| compound | space group | system | theory | remark | result | measured |
|---|---|---|---|---|---|---|
| PbPtZr | F$\bar{4}$3m, cubic | - | HSE | - | ΔE$_f$ -1.0 eV atom⁻¹ | - |
| Zr$_2$SbP | P6$_3$/mmc, hexagonal | - | LDA | doubtful: it includes the strain energy of another functional's geometry | ΔE$_f$ -1.2 eV atom⁻¹ | - |
| Co$_3$Ru$_4$Mo | Cmm2, orthorhombic | - | PBEsol+DMFT | - | maximum PM-phase persistent d-shell moment 0.394 μB; maximum instantaneous local moment of a d shell 1.779 μB; quasiparticle mass renormalization 1.467 | - |
| CoCrGe | P$\bar{6}$2m, hexagonal | - | GGA-PBEsol | - | C$_{33}$ 305.9 GPa; C$_{44}$ 90.10 GPa; largest atomic spin magnetic moment 1.935 μB; Poisson's ratio (Voigt–Reuss–Hill average) 0.305; isotropic aggregate V$_P$ 6.047 km s⁻¹; S-wave velocity of the polycrystalline material 3.201 km s⁻¹ | - |
| Co3Cu | P-6m2 | - | GGA-PBEsol | - | near-Fermi-level density of states (DOS, window half-width ≈ 0.2 eV) 0.985 states/eV per atom; average v$_F$ 2.781 10⁵ m/s; electron spin polarization in an energy window around E$_F$ -65.52 %; largest atomic spin magnetic moment 1.551 μB; magnetocrystalline anisotropy energy E$_{MCA}$ (positive favors an easy axis) 0.023 meV atom⁻¹; K$_u$ 0.345 MJ/m³ | - |
| NbS2 | P-6m2 | at 4 GPa | rev-vdW-DF2 | - | near-Fermi-level density of states (DOS, window half-width ≈ 0.2 eV) 0.889 states/eV per atom; average v$_F$ 2.626 10⁵ m/s | - |
| Ti$_4$PAsSb$_2$ | P2/m, monoclinic | - | HSE | - | calculated band gap E$_g$ 0.0 eV | - |
| Fe$_3$As | P6$_3$/mmc, hexagonal | - | r²SCAN | - | V/N 13 Å³/atom | - |
| VPbZnMgO$_6$ | R3, rhombohedral | - | HLE17 | - | near-Fermi-level density of states (DOS, window half-width ≈ 0.2 eV) 0.376 states/eV per atom | - |
| Al$_4$CuCo | C2/m, monoclinic | - | r²SCAN | - | V/N 13 Å³/atom | - |
| MoCs$_2$Cl$_4$IBr | I4mm, tetragonal | - | MACE-MPA-0 (machine-learned potential) | - | V/N 38 Å³/atom | - |
| C$_7$H$_5$Br$_2$NO$_2$ | P$\bar{1}$, triclinic | uniaxially strained by -3% along [001] | r2SCAN+D3(BJ) | - | calculated E$_g$^dir 2.945 eV | - |
| Cu$_3$ScO$_6$ | Cmmm, orthorhombic | uniaxially strained by -1% along [010] | SevenNet-0 (machine-learned potential) | - | V/N 10 Å³/atom | - |
| MgB$_2$SiN$_4$ | I$\bar{4}$2m, tetragonal | - | DSH | - | calculated E$_g$^dir 5.053 eV | - |
| La2Zr2O7 | Fd-3m | -2% biaxial strain in the (001) plane | HSE | - | crystal density 6.214 g/cc; mean nearest-neighbour distance 2.147 Å; shortest O–neighbor distance in the first coordination shell 2.075 Å; distance from O to its farthest first-shell neighbor 2.316 Å; out-of-plane strain normal to (001) 1.601 % | unstrained La2Zr2O7 (pyrochlore, Fd-3m): density 6 g/cm³ (theoretical density from XRD lattice parameter, X-ray diffraction) |
| Ni6ZnIn | P-6m2 | - | PET-OMat-S (machine-learned potential) | - | V/N 12 Å³/atom | - |
| Ni$_2$PdCoSi$_4$ | Pm, monoclinic | -3% biaxial strain parallel to (001) | r²SCAN | - | near-Fermi-level density of states (DOS, window half-width ≈ 0.2 eV) 0.258 states/eV per atom; mean in-plane stress (negative in compression) -10.32 GPa | - |
| ZrPdGe | Pnma | - | OFR2 | - | V/N 17 Å³/atom | - |
| InScZnO4 | R3m | -2% biaxial strain in the (0001) plane | revTPSS | - | conduction-band effective mass 0.26 m₀ | - |
| Hg$_2$Cd$_2$MgSe$_5$ | R3m, rhombohedral | - | r²SCAN | - | ΔE$_f$ -0.7 eV atom⁻¹ | - |
| GaHg$_2$CuS$_4$ | Ama2, orthorhombic | - | HSE | - | calculated band gap E$_g$ 0.9 eV | - |
| C$_{18}$H$_{10}$Cl$_2$O$_2$S$_2$ | P$\bar{1}$, triclinic | at 4 gigapascals | r2SCAN+D3(BJ) | - | V/N 9 Å³/atom | C18H10Cl2O2S2 (P-1) at ambient pressure: volume 11.20 Å³/atom (130 K, diffraction) |
| BiLiO$_2$ | P2$_1$/m, monoclinic | - | LDA | - | calculated E$_g$^dir 2.208 eV | - |
| In$_4$RuIrBa$_2$ | Amm2, orthorhombic | - | GGA-PBEsol | - | ΔE$_f$ -0.3 eV atom⁻¹ | - |